Calculated properties

GGA-PBEsol predicts that CoN9Nb8 (P-6m2) has a net magnetic moment of 0.00 μB/atom.

r²SCAN predicts that SrF2 (P-62m) has a shear modulus of 39 GPa and a Young's modulus of 102 GPa. Experiment gives SrF2 (Fm-3m) a Young's modulus of 89 GPa. Experiment gives SrF2 (fluorite, Fm-3m) a shear modulus of 34.6 GPa (300 K, Hill average of single-crystal constants, ultrasonic pulse).

r²SCAN gives Al2MgO6Si (R-3m) a density of 3.20 g/cm³, an energy above competing phases of 297 meV/atom and a cohesive energy of 5.95 eV/atom.

r2SCAN+rVV10 gives CoRu2S6 (P63/mcm) a calculated band gap of 0.00 eV.

r²SCAN predicts that Hf2Ga3 (Fdd2) has a net magnetic moment of 0.00 μB/atom.

r²SCAN gives iron monoaluminide (FeAl) (P4/mmm) a largest atomic moment of 2.46 μB, a magnetisation of 0.00 T, a size of the spin polarisation at Fermi level of 0.00 % and a lead of parallel spins over the best other order of -111.3 meV per magnetic atom. When FeAl (Pm-3m) is measured, the ordered moment is 0 μB (for Fe).

r²SCAN predicts that As2CaSe4 (C2) has a volume of 28.7 Å³/atom.

r2SCAN+rVV10 gives Hf6AlP2 (Ibam) a volume of 18.3 Å³/atom.

r2SCAN+rVV10 gives Bi2CuInO6 (Pbam) a net magnetic moment of 0.00 μB/atom.

r²SCAN gives Sn4C (P6/m) a formation energy of 0.14 eV/atom.

r2SCAN+rVV10 predicts that Ag2CdGeTe4 (P-42_1m) has a net magnetic moment of 0.00 μB/atom.

HSE gives AgK4S2Te (C2) a calculated band gap of 2.74 eV.

r2SCAN+U gives BaNiO4Ti (P-1) a formation energy of -2.72 eV/atom.

r2SCAN+U predicts that AlFeIn2O6 (Ibca) has a volume of 11.3 Å³/atom.

r²SCAN predicts that AgAlCo6 (R-3m) has a shear modulus of 73 GPa and a Young's modulus of 192 GPa.

r²SCAN predicts that SrNbVO6 (P21212) has a formation energy of -2.98 eV/atom.